monoclinic BaLaS2 (C2/m)
functional: r2SCAN meta-GGA
volume: 28.7 Å³ per atom

MgInAlO4 (Imma)
functional: PET-MAD-S 1.6 (machine-learned potential)
remark: without LO-TO splitting
highest zone-center phonon frequency: 669 cm⁻¹

hexagonal TiNbSnC (P-6m2)
functional: r2SCAN meta-GGA
density: 7.381 g/cm³
mean distance to the nearest neighbour: 2.361 Å
lattice constant a: 3.176 Å
lattice constant c: 13.98 Å
mean distance from the Sn site to its 12 nearest neighbours: 3.071 Å

monoclinic CsNaCdO2 (C2/m)
functional: MACE-MPA-0 (machine-learned potential)
shear modulus (Hill average): 11.85 GPa
Young's modulus (Hill average): 32.11 GPa
Poisson's ratio (Hill average): 0.355
longitudinal speed of sound in a polycrystal: 3.311 km/s
transverse speed of sound in a polycrystal: 1.570 km/s
elastic Debye temperature: 191.4 K

AsAt3 (R-3)
functional: rVV10
lowest optical phonon at the zone centre (negative if imaginary): 31.63 cm⁻¹

rhombohedral Sb2Se2Te (R-3m), under 6 GPa
functional: r2SCAN+D3(BJ)
change in volume: -10.70 %

tetragonal Sc2Te (I4/mmm), +1.5% isotropic strain within the (001) plane
functional: HSE06 hybrid DFT
density of states within about 0.2 eV of the Fermi level: 0.804 states/eV per atom
energy relative to the unstrained cell: 4.525 meV/atom
mean in-plane stress, positive in tension: 1.997 GPa

monoclinic As2Te3
functional: rVV10
remark: without LO-TO splitting
highest zone-center phonon frequency: 181 cm⁻¹
measured: highest zone-centre phonon 200 cm⁻¹ (alpha, monoclinic, powder, 300 K, Raman spectroscopy)

trigonal CsLiHfF6 (P312)
functional: DFT (PBEsol)
hole mass (harmonic mean over directions): 2.358 m_e
shear modulus (Hill average): 10.22 GPa
Young's modulus (Hill average): 26.79 GPa
elastic constant C11: 41.56 GPa
elastic constant C12: 18.51 GPa

orthorhombic NiSn4 (Fmmm)
functional: HSE12s
volume: 23.4 Å³ per atom

Sc2CF2 (R-3m)
functional: DFT-LDA
remark: doubtful
hole mass (harmonic mean over directions): 1.061 m_e

YAu2Si2 (I4/mmm)
functional: DFT (PBEsol)
volume: 18.0 Å³ per atom